YHfN<sub>2</sub> (R-3m) | r²SCAN+SOC | volume 13 Å³/atom
Ba<sub>2</sub>CuS<sub>3</sub> (Immm) | optB88-vdW | calculated band gap 0.0 eV
digallium trisulfide (Ga<sub>2</sub>S<sub>3</sub>) (Imm2) | DFT-r2SCAN | lattice constant a 3.676 Å | lattice constant b 11.13 Å | lattice constant c 5.359 Å | density 3.569 g/cm³; vs experiment: Ga2S3 (Cc): density 3.65 g/cm³ (298 K)
VPd (Pmma), uniaxial [100] strain of -0.75% | PBEsol+DMFT | largest lasting moment of a d shell in the paramagnet 0.769 μB | largest instantaneous moment of a d shell 2.111 μB | mass enhancement of the quasiparticles 1.701
Ba2SSe (P4/mmm) | B3PW91 | calculated band gap 3.4 eV
AgCu<sub>2</sub>Al (I4/mmm) | DFT-r2SCAN | density 7.995 g/cm³ | mean distance to the nearest neighbour 2.669 Å | lattice constant a 3.820 Å | lattice constant c 7.457 Å | mean distance from the Ag site to its 12 nearest neighbours 2.680 Å
scheelite-type ScVO4 (I41/a), +1.5% biaxial strain in the (001) plane | r²SCANh | calculated smallest direct gap 3.695 eV | energy relative to the unstrained cell 5.026 meV/atom | mean in-plane stress, positive in tension 5.026 GPa; vs experiment: unstrained ScVO4 (I41/amd): optical gap 3.49 eV (77 K, lowest band of the luminescence excitation spectrum)
HfIrBi (F-43m), fixed HfCoBi cell | DFT-PBEsol | calculated smallest direct gap 0.662 eV
La<sub>3</sub>AuGa<sub>2</sub> (P4/mmm) | PET-OMat-S (machine-learned potential) | shear modulus (Hill average) 21.91 GPa | Young's modulus (Hill average) 57.90 GPa | elastic constant C11 75.16 GPa | elastic constant C12 39.13 GPa | elastic constant C13 46.30 GPa | elastic constant C33 71.40 GPa
TaW3Rh2 (Cmmm) | DFT-PBEsol | bulk modulus 297 GPa
Nb<sub>2</sub>CuAg<sub>3</sub> (P-6m2) | DFT-r2SCAN | density 9.744 g/cm³ | mean distance to the nearest neighbour 2.638 Å | lattice constant a 4.595 Å | lattice constant c 5.340 Å | mean distance from Cu to its 11 nearest neighbours 2.822 Å | mean distance from Ag to its 11 nearest neighbours 2.831 Å
La6InAgZn4 (I4/mmm), +1.2% uniaxial strain along [001] | DFT-r2SCAN (remark: without LO-TO splitting) | highest zone-center phonon frequency 130 cm-1